Computed values

CoNi8(01-11) slab [P-3m1]; r2SCAN; specific surface energy 2.42 J/m²
MgTa2N4 [Cmcm]; r2SCAN; elongation of the equilibrium crystal habit 1.06; Wulff shape flatness 1.06; Wulff area fraction of the main facet family 32 %; ⟨γ⟩_Wulff 1.60 J/m²; formation energy ΔEf for a 5 nm crystallite -1.059 eV/atom; Wulff shape sphericity Ψ 0.91
Y3AsS2 [P-3m1]; r2SCAN; mean atomic volume 22.3 Å^3/atom
Ni5GaAl2 [Cmmm]; r2SCAN; mean E_vac for a set of vacancies 1.27 eV
Ru4AlGe3 [R3]; r2SCAN; mean atomic volume 14.1 Å^3/atom
TlIn7(AsF6)8 [R-3]; r2SCAN; mass per unit volume 4.32 g/cm3; formation energy ΔEcp relative to the most competing phases 249 meV per atom; cohesive energy per atom 3.54 eV/atom
Ba24MnZr5O36 [P-3]; r2SCAN; mass per unit volume 6.07 g/cm3; formation energy ΔEcp relative to the most competing phases 51 meV per atom; cohesive energy per atom 5.80 eV/atom
Ta2N [P-31m], (10-10) surface; r2SCAN; work function φ 3.42 eV
Cu2InTe3(101) slab [Cc]; r2SCAN+rVV10; specific surface energy 0.53 J/m²
BaNi3Si2 [P6_3/mmc]; r2SCAN; mass per unit volume 6.09 g/cm3; formation energy ΔEcp relative to the most competing phases 41 meV per atom; cohesive energy per atom 4.72 eV/atom; Fermi-level density of states 0.59 per eV per atom
ScZr2Si2 [P4/mbm], (301) surface; r2SCAN; specific surface energy 1.93 J/m²
Co4RuAl [C2/m]; r2SCAN; mean atomic volume 12.0 Å^3/atom
perovskite-type DyRh3B(111) slab; r2SCAN; DFT-r2SCAN H2O adsorption energy -0.93 eV; DFT-r2SCAN NH3 adsorption energy -1.08 eV; ΔEad(H2O) − ΔEad(NH3) from DFT with r²SCAN 0.147 eV
Ti4NbIn3 [P4/mmm]; r2SCAN; bulk elastic modulus 116 GPa
RuBe3Cd4Sn8P16 [I-4]; r2SCAN; magnetic moment 0.00 μB per atom
Fe3Pt7 [C2/m]; r2SCAN; magnetic moment 1.23 μB per atom
Ge3Te4 [R-3m]; optB88-vdW; formation energy -0.05 eV/atom
MoGeAs(20-1) slab [C2/m]; PET-MAD; MLIP molecular adsorption energy of H2 (MLIP-relaxed structures) -0.22 eV
Ca7ZnF16 [Fm-3m], (110) surface; r2SCAN; specific surface energy 0.65 J/m²
Cs8Hg7NiH8F48 [Cm], (001) surface, no spin; r2SCAN; specific surface energy 0.19 J/m²
KLaSiO4 [P21/c], no spin; r2SCAN; mean atomic volume 13.9 Å^3/atom
GeS2 [I-42d], start: r²SCAN; G₀W₀@r2SCAN; lowest direct QP gap from one-shot GW starting from r2SCAN 4.27 eV; Eg,dir − Eg (G0W0 on r2SCAN) 0.04 eV
DyCoSn [Pnma]; PBEsol; mean atomic volume 19.4 Å^3/atom; vs experimental value: volume = 20.26 Å³/atom (diffraction)
Ag2CdSiSe3S [Cm], Ni substitutional on Si; the study of a defect (r2SCAN+rVV10, along one configuration coordinate); full width at half maximum of the defect emission at 300 K 0.16 eV
Sc6Bi5Te [C2/m]; r2SCAN+rVV10; mass per unit volume 7.53 g/cm3; formation energy ΔEcp relative to the most competing phases 5 meV per atom; cohesive energy per atom 4.32 eV/atom; Fermi-level density of states 0.26 per eV per atom
CaRhGe [P4/nmm]; r2SCAN; magnetic moment 0.00 μB per atom
lautite (CuAsS), pH: 0; a Pourbaix diagram (r2SCAN, with tabulated energies of ions and oxides); Gibbs free energy relative to the stable Pourbaix phases at 0.7 V and pH 0 1.61 eV/atom; fraction of atoms, not counting oxygen and hydrogen, that pass into solution or the gas phase at pH 0 and a potential of 0.7 V 100 %; Pilling–Bedworth ratio for the O-containing solids formed at pH 0 and 0.7 V 0.0
B2 ScIr; PBEsol; mean atomic volume 16.2 Å^3/atom; vs experimental value: volume = 16.48 Å³/atom (diffraction)
PrAg3Te3 [R-3]; r2SCAN; bulk elastic modulus 38 GPa
Ti2IrGa3 [P63/mmc]; r2SCAN; computed VBM–CBM gap 0.00 eV
YSc3O6 [P2_1/m]; derived from a search for surface states (r2SCAN); surface band gap as a percentage of the bulk gap at the semi-local level 88 %
monoclinic LaTaO4 [P21/c], interstitial Ni; the study of a defect (r2SCAN, against HSE06's band edges); ΔHf of the defect at EF = E_VBM + Eg/2 in its most favorable growth limit 0.64 eV; interstitial formation energy at mid-gap (elemental reference) 0.64 eV